compound; space group; case; expt.; functional; remark; result
SrEuPt₂Ge₆; Amm2; -; -; PBEsol+U+SOC; -; "density of states within about 0.2 eV of the Fermi level 0.302 states/eV per atom; largest spin moment on one atom 6.687 μB; largest orbital moment on one atom, in size 0.037 μB"
ordered Ge₀.₂₅Si₀.₇₅; P2/m; -; -; TASK; -; calculated smallest direct gap 1.079 eV
wurtzite BP; P63mc; -; BP (zinc blende, F-43m): highest zone-centre phonon = 794 cm⁻¹ (300 K, Raman scattering); DFT-r2SCAN; without LO-TO splitting; highest zone-center phonon frequency 815 cm⁻¹
Co₂Ni₃Ru₃; Immm; -; -; DFT (LDA); doubtful: it includes the strain energy of another functional's geometry; formation energy 0.15 eV per atom
AlGa₃Sb₂As₂; P3m1; at a pressure of 4 GPa; -; r²SCAN+D3(BJ); -; volume 24.2 Å³ per atom
Pt₂CuIn; Fm-3m; -; -; DFT-r2SCAN; -; volume 15.5 Å³ per atom
TaVNi₆; Cmmm; -; -; DFT-HSE06; -; density of states within about 0.2 eV of the Fermi level 0.322 states/eV per atom
LaAg₂Au₂In; Imm2; -; -; DFT-r2SCAN; -; volume 21.2 Å³ per atom
Co₄HfTaSi₄; Cmmm; -; -; DFT-HSE06; -; density of states within about 0.2 eV of the Fermi level 0.287 states/eV per atom
GaGeO₃; P-31m; uniaxial [11-20] strain of -1.2%; -; DFT-r2SCAN; without LO-TO splitting; highest zone-center phonon frequency 804 cm⁻¹
CoNi₂Cu; R-3m; -; -; PET-OMat-S (machine-learned potential); -; bulk modulus 181 GPa
chalcopyrite CuInS₂; I-42d; -; a = 5.51 Å (chalcopyrite), density = 4.75 g/cm³ (chalcopyrite); DFT-HSE06; -; "lattice constant a 5.551 Å; lattice constant c 11.19 Å; density 4.674 g/cm³; mean distance to the nearest neighbour 2.378 Å; shortest distance from Cu to its first shell of neighbours 2.345 Å; longest distance from Cu to its first shell of neighbours 2.345 Å"
La₃InS; Pm-3m; -; -; M06-SX; -; volume 33.8 Å³ per atom
Zn6HfO8; Fm-3m; -; -; HISS; -; "calculated smallest direct gap 4.049 eV; hole mass (harmonic mean over directions) 0.809 m_e; shear modulus (Hill average) 64.08 GPa; Young's modulus (Hill average) 170.0 GPa; elastic constant C11 215.1 GPa; elastic constant C12 137.2 GPa"
V₆PtMg; Pm-3; -; -; DFT-HSE06; -; calculated band gap 0.00 eV
ordered SrMg₀.₅Zn₀.₅; P4/mmm; -; -; SCAN; -; volume 32.4 Å³ per atom